First-principles data

trigonal Mn2NiS2Se [P3m1, No. 156], +2% equibiaxial strain in (11-20), other strain components zero
functional: GGA-PBEsol
remark: doubtful
mean distance to the nearest neighbour: 2.436 Å
shortest distance from Ni to its first shell of neighbours: 2.303 Å
longest distance from Ni to its first shell of neighbours: 2.309 Å

Ga3Al3N5As [Cm], +2% biaxial strain in the (010) plane
functional: GGA-PBE
energy relative to the unstrained cell: 6.727 meV/atom
mean in-plane stress, positive in tension: 4.389 GPa

trigonal Co2PtSi6 [P-3m1, No. 164]
functional: r²SCAN
remark: doubtful: it includes the strain energy of another functional's geometry
formation energy: -0.43 eV per atom

hexagonal La2O3, +3% [11-20] uniaxial strain, lateral dimensions fixed
functional: GW (G0W0 from PBE)
computed smallest direct gap: 5.279 eV
experiment: La2O3 (C-form, Ia-3): optical gap 5.6 eV (film, onset of strong absorption, UV absorption edge)

GeSe, sheet, uniaxial Δa/a_0 = +0.8%, with a the shortest lattice vector
functional: WC
ionization energy: 4.37 eV

orthorhombic InAlAsSb [Pmm2, No. 25]
functional: MACE-MPA-0+D3(BJ) (machine-learned potential)
remark: without LO-TO splitting
highest zone-center phonon: 316 cm⁻¹

CsCl-type RhAl, under 3 GPa pressure
functional: GGA-PBE
volume: 13.4 Å³ per atom

Cu3Au-type MnPd3
functional: WC
density of states within about 0.2 eV of the Fermi level: 0.980 states/eV per atom
mean Fermi velocity: 3.305 10⁵ m/s
spin polarisation near the Fermi level: -4.55 %
largest spin moment on one atom: 3.732 μB
experiment: MnPd3 (tetragonal, I4/mmm): ordered moment 4.1 μB (for Mn, 77 K)

orthorhombic Si4CGe3 [Amm2, No. 38]
functional: MACE-MPA-0 (machine-learned potential)
volume: 18.6 Å³ per atom

WFe2B3 [C2/m]
functional: SevenNet-l3i5 (machine-learned potential)
bulk modulus: 286 GPa

Al4PSbAs2 [I-4], +2.4% biaxial strain in the (110) plane
functional: GGA-PBEsol
volume: 24.5 Å³ per atom

InB2P3 [Cmcm]
functional: DFT-LDA
formation energy: 0.32 eV per atom

orthorhombic CsGeI2Br [Pmmm, No. 47], under 1 GPa pressure
functional: PET-OMAD-S (machine-learned potential)
volume: 35.5 Å³ per atom

trigonal Cs5RbI6 [P-3m1, No. 164]
functional: SevenNet-0 (machine-learned potential)
elastic constant C44: 6.88 GPa

dhcp Al [P63/mmc, No. 194]
functional: CHGNet 0.3.0 (machine-learned potential)
elastic Debye temperature: 267.4 K
experiment: Al (Fm-3m): Debye temperature 433 K (compiled low-temperature limit)

cubic LiAgAuSn [F-43m, No. 216]
functional: PET-OMat-S (machine-learned potential)
lowest optical phonon at the zone centre (negative if imaginary): 92.14 cm⁻¹

SnZrSi2O8 [I-4m2], on the lattice of SnGeSi2O8
functional: GGA-PBEsol
lowest optical phonon at the zone centre (negative if imaginary): -66.57 cm⁻¹
mean electronic relative permittivity: 3.968
long-wavelength refractive index (mean over directions): 1.992
birefringence (extraordinary less ordinary index): 0.024

monoclinic Mo4SSeTe6 [Pm, No. 6], +1% [010] uniaxial strain, lateral dimensions fixed
functional: HSE06@PBE
computed smallest direct gap: 1.108 eV

NaSnP [P63mc], +1% biaxial strain in the (10-10) plane
functional: AM05
hole mass (harmonic mean over directions): 0.474 m_e
energy relative to the unstrained cell: 0.801 meV/atom
mean in-plane stress, positive in tension: 0.661 GPa

B2 CoFe [Pm-3m, No. 221], +1.6% strain applied along the [001] axis
functional: GGA-PBE
magnetic moment: 2.27 μB per atom
experiment: unstrained Fe0.5Co0.5 (Pm-3m): saturation moment per atom 2.42 μB (magnetization)

rhombohedral Pb2ZrNbO6 [R3m, No. 160]
functional: LAK
density of states within about 0.2 eV of the Fermi level: 0.388 states/eV per atom

orthorhombic Nb2Ru4CuAl3 [Amm2, No. 38], -0.8% (010) biaxial strain
functional: PET-MAD-S 1.6 (machine-learned potential)
energy relative to the unstrained cell: 1.754 meV/atom
mean in-plane stress, positive in tension: -2.525 GPa

PbSi3C2Ge2 [Pm], +2% uniaxial strain along [001]
functional: GGA-PBEsol
density of states within about 0.4 eV of the Fermi level: 0.205 states/eV per atom

monoclinic Ge2SiN4 [Cc, No. 9]
functional: GGA-PBE
remark: doubtful
formation energy: -0.25 eV per atom

Li2AgF6 [P-421m]
functional: SevenNet-0 (machine-learned potential)
volume: 12.5 Å³ per atom

tetragonal ZrO2, -0.5% strain applied along the [110] axis
functional: GGA-PBEsol
computed smallest direct gap: 4.060 eV
experiment: ZrO2 (tetragonal, P42/nmc): smallest direct gap 5.87 eV (film, nanostructure, 5 nm layers in Al2O3 nanolaminate, Al2O3 absorption subtracted, optical transmission and reflection)

KYF4 [R-3m], -2.4% uniaxial strain along [11-20]
functional: PET-MAD-S 1.6 (machine-learned potential)
volume: 15.7 Å³ per atom
experiment: unstrained KYF4 (P32): volume 16.39 Å³/atom (293 K, diffraction)

orthorhombic TaNi3Cu3Ga [Pmmm, No. 47]
functional: AM05
formation energy: -0.08 eV per atom

hexagonal BAs [P63/mmc, No. 194]
functional: r2SCAN+rVV10
density of states within about 0.2 eV of the Fermi level: 0.295 states/eV per atom
mean Fermi velocity: 11.86 10⁵ m/s
energy relative to the zinc blende structure: 1130 meV/atom

trigonal CaTiMoO6 [P312, No. 149]
functional: PET-MAD-S 1.6 (machine-learned potential)
elastic constant C44: 45.29 GPa
Poisson's ratio (Hill average): 0.304
longitudinal speed of sound in a polycrystal: 6.561 km/s
transverse speed of sound in a polycrystal: 3.484 km/s
elastic Debye temperature: 498.8 K

orthorhombic CaZn3O4 [Amm2, No. 38]
functional: rigid-ion Morse (force field)
lowest optical phonon at the zone centre (negative if imaginary): 76.89 cm⁻¹

cubic Cs2PbGeI6 [Fm-3m, No. 225], +1% (001) biaxial strain
functional: GGA-PBEsol
volume: 44.9 Å³ per atom